Benchmark for CrB-type HfAl

### Formation energy
| source | value | notes |
|---|---|---|
| PET-OMat-S (machine-learned potential) | -0.392 eV/atom | calculated |
| the RPA on formation and cohesion (on r2SCAN's orbitals) | -0.39 eV/atom | calculated |
| BEEF-vdW | -0.403 eV/atom | calculated |
| DFT (PBEsol) | -0.402 eV/atom | calculated |
| DFT (PBE) | -0.418 eV/atom | calculated |
| r2SCAN+rVV10 | -0.451 eV/atom | calculated |
| DFT (r2SCAN) | -0.454 eV/atom | calculated |
| lab | -79.79 kJ/mol, or -0.4135 eV/atom | formation enthalpy, direct synthesis calorimetry |

### Density
| source | value | notes |
|---|---|---|
| r2SCAN+rVV10 | 9.15 g/cm³ | calculated |
| BEEF-vdW | 8.99 g/cm³ | calculated |
| DFT (PBEsol) | 9.22 g/cm³ | calculated |
| DFT (r2SCAN) | 9.09 g/cm³ | calculated |
| lab | 8.97 g/cm³ | Bf type, powder, directly measured density |
| lab | 9.042 g/cm³ | X-ray |
| lab | 9.07 g/cm³ | Bf type, powder, X-ray density from cell |

### Melting point
| source | value | notes |
|---|---|---|
| DFT (r2SCAN) | 1854 K | calculated |
| lab | 2073 K | congruent melting point from the assessed Al-Hf phase diagram |